Simulation summary

1. tetragonal Y2GeMoO8 (I-4, No. 82): HSE06 unit cell dimension a 5.084 angstrom, unit-cell parameter c 11.04 angstrom, theoretical density 5.523 g/cm³, mean NN distance 1.866 angstrom
2. orthorhombic Zr2NbC (Cmcm, No. 63), (010) biaxial strain, ε = +3%: PBEsol unit cell dimension a 3.231 angstrom, lattice constant b 10.66 angstrom, unit-cell parameter c 7.804 angstrom, theoretical density 7.099 g/cm³, mean NN distance 2.366 angstrom, minimum first-shell distance around C 2.204 angstrom
3. CoAuIn3 (P3m1), at 3 GPa: r2SCAN unit cell dimension a 4.471 angstrom, unit-cell parameter c 5.492 angstrom, theoretical density 10.49 g/cm³, mean NN distance 2.677 angstrom, minimum first-shell distance around In 2.623 angstrom, longest In–X distance (X = first-shell neighbor) 3.027 angstrom
4. trigonal MgGeSe2 (P-3m1, No. 164): r2SCAN unit cell dimension a 3.923 angstrom, unit-cell parameter c 6.573 angstrom, theoretical density 4.832 g/cm³, mean NN distance 2.775 angstrom
5. Sc2TiPd3 (Cmmm): r2SCAN unit cell dimension a 4.542 angstrom, lattice constant b 14.32 angstrom, unit-cell parameter c 3.195 angstrom, theoretical density 7.305 g/cm³, mean NN distance 2.703 angstrom
6. monoclinic Cs5H3F2 (C2/m, No. 12), (001) biaxial strain, ε = -1.2%: r2SCAN unit cell dimension a 14.35 angstrom, lattice constant b 4.328 angstrom, unit-cell parameter c 10.86 angstrom, theoretical density 3.993 g/cm³, mean NN distance 3.052 angstrom, minimum first-shell distance around Cs 3.017 angstrom
7. Co2Al2Si (P-3m1): r2SCAN unit cell dimension a 3.861 angstrom, unit-cell parameter c 4.906 angstrom, theoretical density 5.242 g/cm³, mean NN distance 2.367 angstrom, minimum first-shell distance around Al 2.422 angstrom, longest Al–X distance (X = first-shell neighbor) 2.831 angstrom
8. trigonal ZnMg3O4 (P3m1, No. 156), uniaxially strained by -1% along [0001]: r2SCAN unit cell dimension a 3.248 angstrom, unit-cell parameter c 10.30 angstrom, theoretical density 3.567 g/cm³, mean NN distance 1.967 angstrom, minimum first-shell distance around O 1.960 angstrom, longest O–X distance (X = first-shell neighbor) 1.983 angstrom
9. trigonal Ge5SnS5Te (P3m1, No. 156): rVV10 (remark: doubtful) unit cell dimension a 3.842 angstrom
10. triclinic Hg4Pb2Se3S3 (P1, No. 1): r2SCAN unit cell dimension a 6.824 angstrom, lattice constant b 6.995 angstrom, unit-cell parameter c 8.116 angstrom, theoretical density 7.278 g/cm³, mean NN distance 2.610 angstrom, minimum first-shell distance around S 2.545 angstrom
11. orthorhombic BiAu2In (Pmmn, No. 59): PBEsol unit cell dimension a 4.377 angstrom, lattice constant b 5.506 angstrom, unit-cell parameter c 7.803 angstrom, theoretical density 12.68 g/cm³, mean NN distance 2.813 angstrom
12. monoclinic Ba2N2H (C2/c, No. 15), (001) biaxial strain, ε = -2%: r2SCAN unit cell dimension a 13.89 angstrom, lattice constant b 4.165 angstrom, unit-cell parameter c 7.194 angstrom, theoretical density 4.979 g/cm³, mean NN distance 2.102 angstrom, minimum first-shell distance around N 1.278 angstrom
13. tetragonal IrBa2O4 (I4/mmm, No. 139), (110) biaxial strain, ε = +0.5%: r2SCAN unit cell dimension a 4.013 angstrom, unit-cell parameter c 13.42 angstrom, theoretical density 8.156 g/cm³, mean NN distance 2.222 angstrom, minimum first-shell distance around Ba 2.703 angstrom, longest Ba–X distance (X = first-shell neighbor) 2.852 angstrom; vs experimental value: unstrained IrBa2O4 (K2NiF4-type layered perovskite, tetragonal, I4/mmm): a = 4.03, c = 13.333 Å
14. cubic AlNiP (F-43m, No. 216): r2SCAN unit cell dimension a 5.425 angstrom, theoretical density 4.853 g/cm³, mean NN distance 2.349 angstrom
15. Ga3AlSeTe5 (Cm): r2SCAN unit cell dimension a 13.82 angstrom, lattice constant b 4.169 angstrom, unit-cell parameter c 12.13 angstrom, theoretical density 5.037 g/cm³, mean NN distance 2.536 angstrom, β (conventional cell) 116.0 deg
16. monoclinic copper germanium sulfide, uniaxially strained by +1.6% along [001]: r2SCAN unit cell dimension a 6.432 angstrom, lattice constant b 11.14 angstrom, unit-cell parameter c 6.547 angstrom, theoretical density 4.452 g/cm³, mean NN distance 2.251 angstrom, minimum first-shell distance around Cu 2.281 angstrom; vs experimental value: Cu2GeS3 (Cc): a = 5.3 Å (on the paper's own axes); unstrained Cu2GeS3 (monoclinic, Cc): density 4.413 g/cm³ (calculated from X-ray cell)
17. kesterite copper cadmium germanium selenide: r2SCAN unit cell dimension a 5.692 angstrom, unit-cell parameter c 11.44 angstrom, theoretical density 5.625 g/cm³, mean NN distance 2.437 angstrom, average nearest-neighbor distance around Se (CN = 4) 2.473 angstrom; vs experimental value: Cu2CdGeSe4 (stannite, I-42m): density 5.707 g/cm³ (300 K, X-ray)
18. orthorhombic Ga2RhMg3 (Immm, No. 71), uniaxially strained by -2% along [100]: r2SCAN unit cell dimension a 3.202 angstrom, lattice constant b 4.393 angstrom, unit-cell parameter c 15.19 angstrom, theoretical density 4.898 g/cm³, mean NN distance 2.646 angstrom, minimum first-shell distance around Rh 2.522 angstrom
19. K2ScSbTe3S (Pm), -1.2% uniaxial strain along [001]: r2SCAN unit cell dimension a 7.620 angstrom, lattice constant b 4.240 angstrom, unit-cell parameter c 8.225 angstrom, theoretical density 4.297 g/cm³, mean NN distance 2.942 angstrom, minimum first-shell distance around Sb 2.896 angstrom
20. orthorhombic cobalt monoboride (CoB) (Pnma, No. 62), (001) biaxial strain, ε = -0.8%: r2SCAN unit cell dimension a 5.073 angstrom, lattice constant b 3.020 angstrom, unit-cell parameter c 3.908 angstrom, theoretical density 7.738 g/cm³, mean NN distance 1.945 angstrom, minimum first-shell distance around B 1.829 angstrom; vs experimental value: CoB (Pnma): a = 5.25, b = 3.042, c = 3.956 Å (powder X-ray diffraction, on the paper's own axes); unstrained CoB (Pnma): density 7.25 g/cm³ (291 K)
21. GaPSSe3 (P1), +1% biaxial strain in the (001) plane: r2SCAN unit cell dimension a 5.825 angstrom, lattice constant b 5.920 angstrom, unit-cell parameter c 6.102 angstrom, theoretical density 3.923 g/cm³, mean NN distance 2.181 angstrom, minimum first-shell distance around Se 2.216 angstrom
22. tetragonal Ga2InP2As (I-4m2, No. 119), (001) biaxial strain, ε = +3.6%: r2SCAN unit cell dimension a 4.148 angstrom, unit-cell parameter c 16.50 angstrom, theoretical density 4.575 g/cm³, mean NN distance 2.459 angstrom, minimum first-shell distance around As 2.484 angstrom, longest As–X distance (X = first-shell neighbor) 2.484 angstrom
23. monoclinic Ga4TeSeS2 (Cm, No. 8), (100) biaxial strain, ε = +1%: r²SCAN+D3(BJ) unit cell dimension a 16.34 angstrom, lattice constant b 3.805 angstrom, unit-cell parameter c 6.542 angstrom, theoretical density 4.511 g/cm³, mean NN distance 2.405 angstrom, minimum first-shell distance around Te 2.614 angstrom
24. AsOF (P21): rVV10 (remark: doubtful) unit cell dimension a 4.000 angstrom
25. tetragonal NiRh2LaB (P4/mmm, No. 123): r2SCAN unit cell dimension a 4.262 angstrom, unit-cell parameter c 4.080 angstrom, theoretical density 9.279 g/cm³, mean NN distance 2.259 angstrom, average nearest-neighbor distance around Ni (CN = 2) 2.040 angstrom
26. β-hafnium molybdate, uniaxially strained by -3% along [100]: HSE06 unit cell dimension a 10.99 angstrom, lattice constant b 8.236 angstrom, unit-cell parameter c 7.453 angstrom, theoretical density 5.767 g/cm³, mean NN distance 1.815 angstrom, minimum first-shell distance around Mo 1.658 angstrom; vs experimental value: HfMo2O8 (C2/c): a = 11.414, b = 7.91, c = 7.439 Å (powder X-ray diffraction, on the paper's own axes)
27. RuO4 (I-42m), at 6 GPa: HSE06+D3 unit cell dimension a 4.084 angstrom, unit-cell parameter c 7.642 angstrom, theoretical density 4.301 g/cm³, mean NN distance 1.665 angstrom; vs experimental value: RuO4 (monoclinic, C2/c) at ambient pressure: density 3.29 g/cm³ (relative density)
28. orthorhombic titanium orthosilicate (TiSiO4) (Cmmm, No. 65), under 20 GPa: r2SCAN unit cell dimension a 6.077 angstrom, lattice constant b 6.130 angstrom, unit-cell parameter c 2.745 angstrom, theoretical density 4.545 g/cm³, mean NN distance 1.780 angstrom, minimum first-shell distance around Si 1.745 angstrom
29. tetragonal Ru4Nb5Hf3 (I4/mmm, No. 139), uniaxially strained by -2% along [001]: r2SCAN unit cell dimension a 4.537 angstrom, unit-cell parameter c 20.02 angstrom, theoretical density 11.32 g/cm³, mean NN distance 2.788 angstrom, minimum first-shell distance around Nb 2.758 angstrom, longest Nb–X distance (X = first-shell neighbor) 3.208 angstrom
30. tetragonal AlGa2Ta (I4/mmm, No. 139): r2SCAN unit cell dimension a 3.808 angstrom, unit-cell parameter c 8.530 angstrom, theoretical density 9.326 g/cm³, mean NN distance 2.693 angstrom
31. tetragonal AuKC2 (P4/mmm, No. 123): HSE06 unit cell dimension a 4.326 angstrom, unit-cell parameter c 5.207 angstrom, theoretical density 4.432 g/cm³, mean NN distance 1.895 angstrom
32. cubic Hg3MgTe4 (P-43m, No. 215): r2SCAN unit cell dimension a 6.545 angstrom, theoretical density 6.730 g/cm³, mean NN distance 2.818 angstrom